(100)-oriented In3As2Sb surface (I-4m2), t_film = 8.9 Å
functional: PBEsol
electron affinity: 4.04 eV

In2GaAl2As5 (R3m)
functional: MACE-MPA-0 (machine-learned potential)
energy of formation: -0.33 eV per atom

ordered AlAs0.75P0.25 (P-43m)
functional: PBEsol
density: 3.398 g/cm³
mean distance to the nearest neighbour: 2.414 Å
lattice constant a: 5.622 Å
mean distance from P to its 4 nearest neighbours: 2.392 Å
mean distance from As to its 4 nearest neighbours: 2.449 Å

Hf2ZrS2Se4 (Cm)
functional: SevenNet-0+D3(BJ) (machine-learned potential)
volume: 23.2 Å³ per atom

MgSiN2 (P3m1)
functional: SCAN
volume: 10.8 Å³ per atom

Ge2SiN4 (Imma), aluminum-for-germanium substitution (Al(Ge)) (6-fold site), site fraction 1/8
functional: PBEsol
lattice constant a: 5.709 Å
lattice constant b: 5.660 Å
lattice constant c: 8.080 Å
mean distance from the doped site to its 6 nearest neighbours: 1.973 Å
change in volume per atom: -0.428 %

Mo, thin (110)-oriented layer, ca. 9 Å thick
functional: rSCAN
theoretical band gap: 0.00 eV

Hf6C5 (C2/m)
functional: SevenNet-0 (machine-learned potential)
shear modulus (Hill average): 111.6 GPa
Young's modulus (Hill average): 284.0 GPa

rocksalt NaI, tellurium-for-iodine substitution (Te(I)), 25% Te doping
functional: PBEsol
lattice constant a: 6.377 Å
mean distance from the doped site to its 6 nearest neighbours: 3.189 Å
change in volume per atom: -0.703 %

CdGeFe4O8 (F-43m)
functional: PBE
remark: doubtful: the cell and its end members may not have kept one structure
energy of mixing from GeFe2O4 and CdFe2O4 in the Fd-3m structure: 14.41 meV/atom

TiNb5Cr2C4 (Pm)
functional: PET-OMat-S (machine-learned potential)
volume: 13.0 Å³ per atom

(11-20)-oriented GaAl2PAs2 surface (P3m1), t_film = 5.9 Å
functional: PBEsol
theoretical band gap: 0.28 eV

beta-Cu2HgI4 (I-42m)
functional: PBE
volume: 35.3 Å³ per atom
experiment: volume = 32.45 Å³/atom (diffraction)

TiNbC2 (R-3m), (11-20) surface, 9.3 Å film
functional: PBE
theoretical band gap: 0.00 eV

ferroelectric LiTaO3 (R3c), W substituting for Ta, 1 in 8
functional: PBE
remark: doubtful
net spin moment of the cell: 0.333 μB
largest spin moment on one atom: 0.254 μB

BeFeCoSi (F-43m)
functional: PBEsol
bulk modulus: 250 GPa

In4NP2As (R3m)
functional: PBEsol
volume: 23.4 Å³ per atom

(100)-oriented In2Al5 surface (C2/m), t_film = 13.4 Å
functional: RPBE
surface energy: 0.72 J/m²

alpha-quartz SiO2 (P3221), (0001) surface, 12.7 Å film
functional: HSE06@PBE
theoretical smallest direct gap: 5.755 eV
experiment: bulk SiO2 (P42/mnm): optical gap = 8.75 eV (single crystal, 290 K, optical absorption threshold)

ordered LiCl0.75Br0.25 (Cmmm), selenium-for-bromine substitution (Se(Br)), site fraction 1/4
functional: LDA
remark: doubtful
net spin moment of the cell: 0.333 μB
largest spin moment on one atom: 0.207 μB

RbLuO2 (R-3m), neutral lutetium vacancy (V(Lu)), 28-atom supercell, referenced to the pure elements
functional: PBE
defect formation energy: 11.63 eV

HfTa2C3 (P-3m1), neutral tantalum vacancy (V(Ta)) (site 1 of 3), supercell size: 48 atoms
functional: LDA
density of states within about 0.4 eV of the Fermi level: 0.278 states/eV per atom

Co3NiSi8 (Pm-3m), neutral silicon antisite on the cobalt site (Si(Co)), supercell size: 24 atoms
functional: LDA
density of states within about 0.4 eV of the Fermi level: 0.250 states/eV per atom

NiPdPt2Co4O8 (C2/m)
functional: PBE
density: 9.234 g/cm³
mean distance to the nearest neighbour: 1.920 Å
lattice constant a: 9.848 Å
lattice constant b: 5.681 Å
lattice constant c: 6.757 Å
β of the conventional cell: 119.0 °

B3N2P (Imm2), (100) surface, 8.3 Å film
functional: LDA
mean distance to the nearest neighbour: 1.589 Å
distance between the film's outermost nuclei: 7.685 Å
shortest distance between two atoms: 1.454 Å

NbSe2 (P63/mmc), sheet, 3 layers
functional: PBE+D3(BJ)
remark: doubtful
cleavage energy: 0.69 J/m²

GaAlPAs (R3m), tin-for-aluminum substitution (Sn(Al)), site fraction 1/7
functional: MACE-MPA-0 (machine-learned potential)
substitution energy: 1.00 eV

Mg3Ag2Te4 (P-43m), bismuth-for-tellurium substitution (Bi(Te)), site fraction 1/16
functional: PBEsol
substitution energy: 2.07 eV

ZrTiGeSi3 (C2)
functional: PBE
energy of formation: -0.50 eV per atom

molysite (FeCl3) (R-3), sheet, 1 layer
functional: r2SCAN+rVV10
remark: not the ground state
ionization potential: 7.88 eV

(100)-oriented Si2CGe surface (Pmn21), t_film = 10.1 Å
functional: r2SCAN
electron affinity: 4.69 eV

Cd2HgS2Se (P3m1), neutral mercury antisite on the cadmium site (Hg(Cd)) (next to 4 S), supercell size: 24 atoms
functional: PBE
mean outward shift of the defect site's first shell of neighbours: 0.022 Å
largest shift of a host atom: 0.023 Å